Calculated properties

With SevenNet-0 (machine-learned potential), we obtain for MnIrCu2 (space group I4/mmm) a mean atomic volume of 13.1 Å³ per atom.

Calculations on CoAg$_3$C$_6$P$_6$ (space group P$\bar{3}$1m, no. 162) with DFT-PBEsol yield a mean atomic volume of 20.2 Å³ per atom.

Calculations on Ag$_2$BiGaS$_4$ (space group I$\bar{4}$, no. 82) with DFT-PBEsol yield a mean atomic volume of 23.9 Å³ per atom.

Calculations on Cu$_2$SiO$_4$ (space group I$\bar{4}$2d, no. 122) (+1.6% biaxial strain in the (001) plane) with r²SCAN+D4 yield a mean atomic volume of 11.1 Å³ per atom.

Calculations on MnGa (space group P2$_1$3, no. 198) (at 15 GPa) with HSEsol yield a mean atomic volume of 13.0 Å³ per atom.

Calculations on ordered Mg$_{0.25}$Zn$_{0.75}$Se$_{0.5}$Te$_{0.5}$ (space group Pm, no. 6) with AM05 yield a mean atomic volume of 27.1 Å³ per atom.

Calculations on SrV$_2$PdSe$_8$ (space group P$\bar{3}$, no. 147) with r²SCAN+D3(BJ) yield a mean atomic volume of 24.4 Å³ per atom.

Experimentally, unstrained LaNi2P2 (I4/mmm) has a volume of 15.47 Å³/atom (diffraction). Calculations on LaNi2P2 (space group I4/mmm) (+1% biaxial strain in the (001) plane) with PET-MAD-S 1.6 (machine-learned potential) (remark: doubtful: it relaxed to a cell whose proportions differ from the given one's by over 8%) yield a mean atomic volume of 15.9 Å³ per atom.